| Compound | Space group | Functional | Result | experiment |
|---|---|---|---|---|
| magnesium protactinium plutonium oxide (Mg₂PaPuO₈) | Cmmm | DFT-r2SCAN | maximum sphere-projected spin moment 1.09 μ_B | - |
| Sr2Au4Zn2Ga | I4/mmm | DFT-r2SCAN | average Bader volume of Sr 18.2 Å3; average Bader volume of Au 27.8 Å3; average Bader volume of Zn 17.3 Å3; average Bader volume of Ga 16.5 Å3 | - |
| PbCdI4 | C2/m | r²SCAN+rVV10 | I 5p-band center vs. VBM (occupied states) -1.74 eV | - |
| Sr2Sn3Ge | Pmm2 | DFT-r2SCAN | electronic density of states N(EF) with SO coupling 0.33 per eV per atom | - |
| GdBi₂O₄I | P4/mmm | DFT-HSE06 | calculated band gap Eg 2.12 eV | - |
| CaTeSe₂ | P4/mmm | r²SCAN+rVV10 | electric field gradient Vzz at Ca 0.53 ×10²¹ V/m²; ηQ(Ca) 0.00; unsigned quadrupole coupling constant (QCC) of Ca 0.519 MHz; position of the highest-frequency peak in the calcium NQR spectrum 0.111 MHz | - |
| Co2SiO4 | Imma | r²SCAN+U | single-crystal elastic constant C44 77.1 GPa; single-crystal elastic constant C55 82.7 GPa; single-crystal elastic constant C66 77.4 GPa | - |
| Y₈CAs₃S₃ | R3̄m | DFT-r2SCAN | DOS(EF) 0.39 per eV per atom | - |
| BaMg2Al2N4 | Cm | DFT-r2SCAN | single-crystal elastic constant C44 103 GPa; single-crystal elastic constant C55 106 GPa; single-crystal elastic constant C66 108 GPa; single-crystal elastic constant C15 -14.7 GPa; single-crystal elastic constant C25 0.1 GPa; single-crystal elastic constant C35 10.0 GPa | - |
| strontium rhodium germanide (SrRhGe₂) | Cmcm | DFT-r2SCAN | unscreened Drude plasma energy 4.54 eV; lowest bare plasma energy over all polarisations 3.16 eV; ħω of the lowest plasmon 13.96 eV; plasmonic quality factor −ε1/ε2 at 633 nm 0.52; absorptance averaged over the solar spectrum in the opaque limit 42 %; visible light transmission (VLT) through a 10 nm film 40 % | - |
| Sr2CuFeO6 | P4/mmm | r²SCAN+U | DOS(EF) 0.39 per eV per atom | - |
| NaCe(CO₃)₂ | Pmc2₁ | r²SCAN+U | electric field gradient Vzz at Na 1.19 ×10²¹ V/m²; ηQ(Na) 0.84; unsigned quadrupole coupling constant (QCC) of Na 2.99 MHz; position of the highest-frequency peak in the sodium NQR spectrum 1.66 MHz | - |
| CsNa₂SbBr₆ | R3 | r²SCAN+rVV10 | minimum Sb–Br interatomic distance 2.77 angstrom; minimum Na–Br interatomic distance 2.87 angstrom; minimum Cs–Br interatomic distance 3.48 angstrom | - |
| monoclinic Rb₂KYF₆ | - | DFT-r2SCAN | unsigned quadrupole coupling constant (QCC) of K 0.886 MHz; position of the highest-frequency peak in the potassium NQR spectrum 0.466 MHz; electric field gradient Vzz at Y 1.22 ×10²¹ V/m²; ηQ(Y) 0.41 | - |
| Ni₃Mn₂V(PO₄)₆ | R3 | r²SCAN+U | electric field gradient Vzz at V 0.81 ×10²¹ V/m²; ηQ(V) 0.00; unsigned quadrupole coupling constant (QCC) of V 1.02 MHz; position of the highest-frequency peak in the vanadium NQR spectrum 0.218 MHz | - |
| inverse perovskite Sc₃InN | - | DFT-r2SCAN | B0 113 GPa | - |
| Ca-Ni-In compound Ca₃Ni₂In₃ | C2/m | DFT-r2SCAN | unscreened Drude plasma energy 4.30 eV; lowest bare plasma energy over all polarisations 3.36 eV; ħω of the lowest plasmon 11.52 eV; plasmonic quality factor −ε1/ε2 at 633 nm 0.46; absorptance averaged over the solar spectrum in the opaque limit 37 %; visible light transmission (VLT) through a 10 nm film 35 % | - |
| Ca-Ni-Sn compound CaNiSn | Pnma | DFT-r2SCAN | minimum Ni–Sn interatomic distance 2.62 angstrom; minimum Ca–Ni interatomic distance 3.03 angstrom | - |
| Nb3Rh2Ir3 | Immm | DFT-r2SCAN | intraband plasma frequency 4.15 eV; Fermi-surface rms average of vF 3.72 ×10⁵ m/s; product of resistivity and mean free path 12.1 ×10⁻¹⁶ Ω m²; lowest plasma frequency ωp 3.49 eV; largest principal plasma frequency 4.78 eV; ρλ product along the best axis 9.34 ×10⁻¹⁶ Ω m² | - |
| lanthanum aluminum bromide (La₁₀Al₅Br₄) | I4/mcm | r²SCAN+rVV10 | σ_abs/V for a small spherical nanoparticle in water at λ = 400–700 nm 23 μm²/μm³; σ_abs/V for a small spherical nanoparticle in water at λ = 700–1350 nm 6.1 μm²/μm³ | - |
| copper chromium oxide (Cu₅Cr₂O₁₀) | P1̄ | r²SCAN+U | formation enthalpy -1.18 eV atom⁻¹ | - |
| Mn4N3 | I4/mmm | DFT-r2SCAN | B0 141 GPa | - |
| Zr-V-Al compound ZrVAl₆ | P4/mmm | DFT-r2SCAN | CIELAB lightness L* 79; color coordinate a* -4; b* value 0.00; colour coordinate C* (CIELAB) 4 | - |
| calcium uranium fluoride (Ca₂UF₈) | I4/mmm | r²SCAN+U | formation enthalpy -4.10 eV atom⁻¹ | - |
| C₁₈H₁₀Cl₂N₄O₄ | P1̄ | r²SCAN+rVV10 | mean atomic volume 10.3 Å^3/atom | volume = 10.95 Å³/atom (293 K, diffraction) |
| vanadium molybdenum boride (V₂MoB₆) | P6/mmm | DFT-r2SCAN | mean atomic volume 8.1 Å^3/atom | - |
| strontium gallium germanide (Sr₃Ga₄Ge₂) | C2/m | DFT-r2SCAN | DOS(EF) 0.28 per eV per atom | - |
| RaSr2Mn2Si4O14 | C2 | r²SCAN+U | formation enthalpy -3.03 eV atom⁻¹ | - |
| Ta-Zn-Al compound TaZnAl | Imma | DFT-r2SCAN | mean atomic volume 14.9 Å^3/atom | - |
| strontium palladium germanide (SrPd₂Ge₂) | P4/nmm | DFT-r2SCAN | mean atomic volume 19.8 Å^3/atom | - |
| LaAg(CO₃)₂ | C2/c | DFT-r2SCAN | electron effective mass mn* (density of states) 0.85 m_0; NC (300 K) 2e+19 cm^-3; energy of the next conduction band above the lowest one 0.63 eV; hole effective mass mh* 14 m_0; hole DOS effective mass 23 m_0; effective density of states at the valence band edge at room temperature 2.8e+21 cm^-3 | - |
| Ca-Ag-Zn compound Ca₃Ag₈Zn₃ | Immm | DFT-r2SCAN | spectral width of the indefinite-permittivity range 0.00 eV; average imaginary part of the interband relative permittivity (800–2500 nm) 51 | - |